Simulation summary

| compound | space group | system | method | remark | result | experiment |
|---|---|---|---|---|---|---|
| Mo$_{5}$GaC$_{2}$ | Immm | (013) surface | r²SCAN | - | surface energy σ 2.53 J/m² | - |
| Au3In2Ga | Cmcm | - | r²SCAN | - | net magnetic moment μ 0.00 μ_B/atom | - |
| Ti5Co6In | Cmmm | - | r²SCAN | - | maximum local magnetic moment 1.35 μB; net magnetization 0.36 T; magnitude of the spin polarisation of the Fermi-level density of states 96 %; energy advantage of parallel spin alignment over the best alternative arrangement 21 meV per magnetic atom | - |
| ZnGaPS | R3m | - | r²SCAN | - | density ρ 4.11 g/cm^3; energy relative to the most stable decomposition products 25 meV per atom; atomization energy per atom 3.38 eV/atom | - |
| Mg$_{4}$CdSe$_{5}$ | Cmc2$_{1}$ | - | r²SCAN | - | E$_{f}$ -1.33 eV/atom | - |
| cubic HfV$_{2}$O$_{7}$ | Pa$\bar{3}$ | - | Meep, on r²SCAN+U with the gap of HSE06 | - | wire-grid extinction ratio (ER) at λ = 365 nm 0.0 dB; WGP transmittance at 365 nm 96 % | - |
| Cu$_{2}$ZnGeSeS$_{3}$ | Cm | - | r²SCAN | - | net magnetic moment μ 0.00 μ_B/atom | - |
| Co$_{2}$P$_{2}$O$_{7}$ | P2$_{1}$/c | - | r²SCAN+U | without scattering by spins | a-axis lattice thermal conductivity κ$_{lat}$ at 300 K (r2SCAN+U, phonon BTE) 1.62 W/m·K; lattice thermal conductivity along the b axis at 300 K (BTE, r2SCAN+U) 1.95 W/m·K; phonon thermal conductivity in the c direction at 300 K from the BTE with r2SCAN+U force constants 1.44 W/m·K; r2SCAN+U Boltzmann-transport lattice thermal conductivity κ$_{l}$ along the highest-κ direction at 300 K 1.95 W/m·K; r2SCAN+U BTE mean phonon thermal conductivity at 300 K neglecting phonon-isotope scattering 1.68 W/m·K | - |
| Y$_{5}$Sb$_{3}$ | P6$_{3}$/mcm | - | r²SCAN | - | shear elastic modulus 41 GPa; E 104 GPa | - |
| Hg$_{3}$BeSe$_{4}$ | I$\bar{4}$2m | - | r²SCAN | - | electron-phonon coupling strength calculated with r2SCAN at a hole concentration of 0.1 per atom 0.50; ω$_{log}$ (r2SCAN, 0.1 holes/atom) 7.4 meV; T$_{c}$ (anisotropic, r2SCAN, 0.1 holes/atom) 0.9 K; r2SCAN T$_{c}$ for p-type doping of 0.1 holes per atom 0.8 K | - |
| BaSr$_{2}$MgSi$_{2}$O$_{8}$ | P$\bar{3}$m1 | - | r²SCAN | - | shear elastic modulus 70 GPa; E 173 GPa | - |
| LiCa$_{2}$CuN$_{2}$ | P4$_{2}$/mnm | - | a photodiode's simulation (drift-diffusion, with HSE06's gap and AMSET on r²SCAN's bands) | - | photodetector bandwidth 1.27 GHz; product of 3 dB bandwidth and QE 1.27 GHz; photodiode saturation current density 81.3 A/cm²; QE (λ = 355 nm) 100 % | - |
| CoAs$_{2}$O$_{6}$ | P$\bar{3}$1m | - | HSE06 | - | HSE06 maximum zone-center phonon frequency without the non-analytical term correction 761 cm^-1; IR intensity of the strongest mode (HSE06) 2715 km/mol per formula unit; total IR intensity per unit volume (HSE06) 68.93 km/mol per Å³; relative contribution of the most intense peak to the total infrared intensity at the HSE06 level 44 %; HSE06 frequency of the most intense IR mode 569 cm^-1 | - |
| Sr$_{2}$SiS$_{4}$ | P2$_{1}$ | - | r²SCANh | - | calculated band-gap energy 4.14 eV | Sr2SiS4 (P21/m): optical gap = 4.35 eV (roughly, the onset of absorption, at an unstated temperature, by diffuse reflectance, on a powder) |
| MgCdZn$_{2}$S$_{4}$ | I$\bar{4}$2m | - | r²SCAN+rVV10 | - | density ρ 3.83 g/cm^3; energy relative to the most stable decomposition products 32 meV per atom; atomization energy per atom 3.43 eV/atom | - |
| HgBiAs | R3m | - | rev-vdW-DF2 | - | net magnetic moment μ 0.00 μ_B/atom | - |
| Nb$_{5}$Al$_{2}$C$_{3}$ | R$\bar{3}$m | - | PBEsol | - | V/N 13.7 A^3/atom | - |
| CoPt$_{3}$O$_{6}$ | Cmmm | - | r²SCAN | - | maximum local magnetic moment 2.60 μB; net magnetization 0.00 T; energy advantage of parallel spin alignment over the best alternative arrangement -6 meV per magnetic atom | - |
| Pt2InSe3 | P-3m1 | temperature: 300, mass of: Se, mass: 195.0 | Boltzmann equation in r²SCAN, with Se's mass set to 195 | without scattering by electrons; metallic, and in good metals electrons carry most of the heat; the lattice part leaves out scattering by electrons, so may be too high | r2SCAN lattice thermal conductivity κ$_{lat}$ in the b direction at 300 K from the Boltzmann transport equation with one element's mass altered 2.01 W/m·K; c-axis lattice thermal conductivity at 300 K from the Boltzmann transport equation in r2SCAN with the atomic mass of one element altered 0.70 W/m·K | - |
| YIr$_{3}$ | R$\bar{3}$m | (0001) surface | r²SCAN | - | E$_{vac}$ − E$_{F}$ 2.99 eV | - |
| Cd$_{2}$ZnS$_{3}$ | Imm2 | (010) surface | r²SCAN+rVV10 | - | surface energy σ 0.61 J/m² | - |
| β-CrPO$_{4}$ | - | - | HSE06 | - | HSE06 BTE mean free path Λ$_{50}$ at 50% thermal conductivity accumulation at 300 K 70.3 nm; fractional four-phonon scattering rate Γ$_{4}$/Γ$_{tot}$ of heat-carrying phonons at 300 K from the HSE06 Boltzmann transport equation (BTE) 2.8 % | - |
| Cd2Ni3O8 | C2/m | - | r²SCAN+U | - | shear elastic modulus 60 GPa; E 160 GPa | - |
| LiSr$_{3}$Tl | Cmcm | - | r²SCAN, for the best-conducting or the mean polarisation | - | first plasmon energy E$_{p}$ (best-conducting or mean polarisation) 6.27 eV | - |